1. BaSr3Be4F16 (space group P1): r2SCAN bulk modulus B 63 GPa
2. NaTl5Ag4S10 (space group I-4): r²SCAN+rVV10 bulk modulus B 52 GPa
3. LaZnSbO (space group P4/nmm): r²SCAN+rVV10 bulk modulus B 69 GPa
4. SrSc3O5 (space group Cmcm): r2SCAN bulk modulus B 159 GPa
5. U3Pt4 (space group R-3): r2SCAN bulk modulus B 122 GPa
6. InGeSe3 (space group P-31m): r²SCAN+rVV10 bulk modulus B 32 GPa
7. Rh3IrIn4 (space group Im-3m): r²SCAN+rVV10 bulk modulus B 186 GPa
8. Ni3(HNO3)2(NO3)6 (space group P21/c): r²SCAN+U+rVV10 bulk modulus B 30 GPa
9. Fe2CoAu (space group P4/nmm): r2SCAN bulk modulus B 170 GPa
10. RbBa2Pt8 (space group R3m): r2SCAN bulk modulus B 118 GPa
11. La3Fe5O12 (space group Ia-3d): r²SCAN+U bulk modulus B 151 GPa
12. AcAsSe (space group Pnma): r2SCAN bulk modulus B 60 GPa
13. zircon-type ScVO4 (space group I41/amd): r²SCAN+U bulk modulus B 165 GPa [lab value: bulk modulus = 178 GPa (zircon, 300 K, high-pressure powder XRD)]
14. Cs2HfSBr4 (space group P4/mmm): r²SCAN+rVV10 bulk modulus B 18 GPa
15. CuZr4Se4S4 (space group F-43m): r2SCAN bulk modulus B 64 GPa
16. CsLaTi2O6 (space group P4/mmm): r2SCAN bulk modulus B 78 GPa